DFT results

Q: What does r²SCAN give for YBeAl$_{2}$B (No. 107)?
A: The mean atomic volume is 14.2 Å^3/atom.

Q: What does r²SCAN give for LiBeSb (No. 186)?
A: The mean atomic volume is 17.0 Å^3/atom.
As measured, it has a volume of 16.78 Å³/atom (diffraction).

Q: What does r2SCAN+rVV10 give for NbBi$_{4}$ (No. 124)?
A: The mean atomic volume is 30.0 Å^3/atom.

Task: estimate the r²SCAN result for KHgAu5S4 (P2/m).
Answer: mean atomic volume 30.7 Å^3/atom

Task: estimate the r2SCAN+rVV10 result for Li$_{3}$BN$_{2}$ (No. 139).
Answer: mean atomic volume 9.9 Å^3/atom
As measured, Li3BN2 (P42/mnm) has a volume of 9.45 Å³/atom (diffraction).

Q: What does r²SCAN give for Th$_{2}$RuZn (No. 225)?
A: The mean atomic volume is 23.2 Å^3/atom.

Task: estimate the GGA-PBE result for In2TeSe (R-3m).
Answer: mean atomic volume 28.5 Å^3/atom

Q: What does r²SCAN give for Ba2P2TeO9 (P-1)?
A: The mean atomic volume is 15.4 Å^3/atom.